Calculated properties

r²SCAN run on tetragonal MnFePt2 in I-4m2, no. 119 finished: lattice constant a = 3.750 Å, lattice constant c = 8.170 Å, density = 14.48 g/cm³, mean distance to the nearest neighbour = 2.651 Å
r²SCAN run on tetragonal TaW2Mo2 in I4/mmm, no. 139 finished: resistivity at 300 K = 4.8 μΩ cm
PBEsol+DMFT run on tetragonal Ni3Cu in P4/mmm, no. 123 finished: largest lasting moment of a d shell in the paramagnet = 0.308 μB, largest instantaneous moment of a d shell = 1.028 μB, mass enhancement of the quasiparticles = 2.221
MACE-MPA-0 (machine-learned potential) run on orthorhombic Co3Ga2Ge in Cmmm, no. 65, [100], [001] shear strain component = +1.2% finished: lowest optical phonon at the zone centre (negative if imaginary) = 104.2 cm⁻¹
rVV10 run on monoclinic Ca2PbI6 in C2/m, no. 12 finished: lowest optical phonon at the zone centre (negative if imaginary) = 22.42 cm⁻¹
vdW-DF-C09 run on tetragonal ScAg2Si2 in I4/mmm, no. 139 finished: volume = 17.3 Å³ per atom
Tersoff (force field) run on monoclinic Ge7Si in Cm, no. 8, [100], [010] shear strain component = +2.25% (remark: without LO-TO splitting) finished: top optical phonon = 423 cm⁻¹
HSE06 run on TaMoRuPt in Pmmm finished: calculated band gap = 0.00 eV
SCAN0 run on rhombohedral HgGa4As4S in R3m, no. 160 finished: calculated band gap = 1.85 eV
PET-MAD-S 1.6 (machine-learned potential) run on ScInAlN3 in P3m1 (remark: without LO-TO splitting) finished: top optical phonon = 714 cm⁻¹
HISS run on tetragonal ScAl4Sb5 in I-4, no. 82 finished: calculated band gap = 2.09 eV
r2SCAN+rVV10+SOC run on rhombohedral CaCsSCl in R3m, no. 160 (remark: doubtful) finished: mean electron mass = 0.61 electron masses
LDA run on Hg2AgInSe4 in I-42m finished: volume = 27.3 Å³ per atom
HSE06 run on hexagonal La2Ni3Ge in P-6m2, no. 187, biaxial ε∥ = +0.5%, (0001) plane finished: volume = 20.2 Å³ per atom
LDA run on AuAgCl6 in R-3, -1% biaxial strain in the (0001) plane (remark: without LO-TO splitting) finished: top optical phonon = 306 cm⁻¹
HSE06 run on monoclinic VAu in P21/m, no. 11 finished: calculated band gap = 0.00 eV
r²SCAN run on ScZn2 in P6/mmm, -2% biaxial strain in the (0001) plane finished: density of states within about 0.2 eV of the Fermi level = 0.558 states/eV per atom, mean Fermi velocity = 5.402 10⁵ m/s, energy relative to the unstrained cell = 9.159 meV/atom, mean in-plane stress, positive in tension = -4.561 GPa
LDA run on tetragonal SrAg2Zn2 in I4/mmm, no. 139 finished: calculated band gap = 0.00 eV
HSE06+BSE run on r-BN, +3% axial strain along [11-20] at fixed cross-section finished: binding energy of the lowest direct exciton = 0.831 eV, energy of the lowest bright exciton = 5.077 eV, refractive index at 589 nm with excitons = 2.226 [experiment: unstrained BN (cubic, F-43m): refractive index 2.12; unstrained BN (hexagonal, P63/mmc): exciton binding energy 130 meV]
r²SCAN run on tetragonal LaInAl3 in I4mm, no. 107 finished: density of states within about 0.2 eV of the Fermi level = 0.500 states/eV per atom, Drude plasma energy (mean over directions) = 4.892 eV, Drude plasma energy (in the basal plane) = 4.728 eV, Drude plasma energy (along c) = 5.206 eV, resistivity times mean free path, ρλ (mean over directions) = 13.91 10⁻¹⁶ Ω m², resistivity times mean free path, ρλ (in the basal plane) = 15.68 10⁻¹⁶ Ω m²
HSE06 run on trigonal Rb2TeO3 in P321, no. 150, biaxial ε∥ = +1.5%, (0001) plane (remark: without LO-TO splitting) finished: top optical phonon = 784 cm⁻¹
r²SCAN run on tetragonal Hf2Sn in I4/mcm, no. 140 (remark: without LO-TO splitting) finished: top optical phonon = 255 cm⁻¹
r²SCAN run on trigonal In4Al2AsSb5 in P3m1, no. 156 finished: lowest optical phonon at the zone centre (negative if imaginary) = 25.70 cm⁻¹
B1WC run on tetragonal HgSc2Se4 in P-42m, no. 111 finished: calculated smallest direct gap = 2.180 eV
LDA run on tetragonal LuTiSn in P4/nmm, no. 129 finished: energy of formation = -0.52 eV per atom
PBEsol run on orthorhombic Au2Ni3AgIn2 in C222, no. 21 finished: lattice constant a = 5.506 Å, lattice constant b = 7.948 Å, lattice constant c = 5.527 Å, density = 12.46 g/cm³, mean distance to the nearest neighbour = 2.715 Å
r²SCAN run on In3Al2P2As3 in R3m (remark: without LO-TO splitting) finished: top optical phonon = 389 cm⁻¹
r²SCAN run on trigonal HfTaNbC3 in P3m1, no. 156, biaxial ε∥ = +2.4%, (11-20) plane finished: density of states within about 0.2 eV of the Fermi level = 0.281 states/eV per atom, Drude plasma energy (mean over directions) = 5.549 eV, resistivity times mean free path, ρλ (mean over directions) = 11.94 10⁻¹⁶ Ω m², energy relative to the unstrained cell = 25.14 meV/atom, mean in-plane stress, positive in tension = 14.17 GPa
HSEsol run on tetragonal NiAu2In in P4/mmm, no. 123, constrained to the PdAu2In lattice finished: net moment = 0.07 μB per atom
PBE0+SOC run on baddeleyite-type TaNO, biaxial ε∥ = +0.8%, (010) plane finished: calculated smallest direct gap = 4.101 eV [experiment: unstrained TaNO (P21/c): smallest direct gap 2.67 eV (powder, optical)]
HSE06 run on monoclinic Rb3BAs2 in C2/c, no. 15 finished: calculated band gap = 1.97 eV
r²SCAN run on MgY2SnO6 in R-3 finished: volume = 12.4 Å³ per atom